First-principles data

Calculations on Sn<sub>2</sub>CaSrO<sub>6</sub> (space group Fm-3m, no. 225) with DFT-PBEsol (remark: doubtful) yield a harmonic average of the effective mass of holes over crystal directions of 1.002 m_0.
Experiment gives Pd3Pb2As (Cmc21) a volume of 19.69 Å³/atom (diffraction). With PET-MAD-S 1.6 (machine-learned potential), we obtain for Pd<sub>3</sub>Pb<sub>2</sub>As (space group R-3m, no. 166) a mean atomic volume of 19.4 Å³/atom.
Experiment gives unstrained Bi2Pt (Pa-3) a volume of 25.09 Å³/atom (diffraction). With DFT-PBE, we obtain for t-Bi<sub>2</sub>Pt (-1.2% biaxial strain in the (0001) plane) a mean atomic volume of 26.9 Å³/atom.
With PBE+U, we obtain for FeInO<sub>3</sub> (space group Pm-3m, no. 221) (on the lattice of LaFeO3) a density of states within about 0.2 eV of the Fermi energy of 0.263 states/eV per atom, a spin polarization P close to the Fermi level of 37.30 % and a largest on-site spin moment of 4.062 μB.
Calculations on LiNaS<sub>2</sub> (space group P6<sub>3</sub>/mmc, no. 194) (-1.6% uniaxial strain along [1-100]) with PBE0@PBE yield a calculated E<sub>g</sub>^dir of 2.629 eV.
With DFT (r2SCAN), we obtain for ZrHfGa<sub>2</sub>P<sub>4</sub>F<sub>2</sub> (space group Imm2, no. 44) a mean atomic volume of 19.1 Å³/atom.
With DFT-PBEsol, we obtain for a two-dimensional structure of Mo<sub>2</sub>S<sub>3</sub>Se (remark: doubtful) an ionisation energy of 5.39 eV.
Experimentally, NbKO3 (Amm2) has a formation enthalpy of -1336 kJ/mol (orthorhombic perovskite, powder, 298 K, oxide melt solution calorimetry with thermochemical cycle). With DFT-PBE, we obtain for NbKO<sub>3</sub> (space group Amm2, no. 38) (started as Pm) a formation energy per atom of -2.62 eV atom⁻¹.
Calculations on ZrTiCrN<sub>3</sub> (space group Imm2, no. 44) (+1% biaxial strain in the (001) plane) with SevenNet-0 (machine-learned potential) yield an E(ε) − E(0) of 2.324 meV per atom and a mean in-plane stress σ<sub>∥</sub> (positive = tensile) of 3.605 GPa.
In the lab, Ag3SI (Pm-3m) shows a volume of 23.39 Å³/atom (diffraction). With PET-OMAD-S+D3(BJ) (machine-learned potential), we obtain for beta-Ag<sub>3</sub>SI a mean atomic volume of 22.0 Å³/atom.
Calculations on TiZr<sub>3</sub>N<sub>4</sub> (space group R-3m, no. 166) with optB88-vdW yield a calculated bandgap energy of 0.00 eV.
With DFT (r2SCAN), we obtain for Nb3Co3SnGeSi2 (space group Pm) (+1% uniaxial strain along [100]) a cell parameter a of 6.223 Å, a density of 7.523 g/cc and an average nearest-neighbor distance ⟨d<sub>NN</sub>⟩ of 2.382 Å.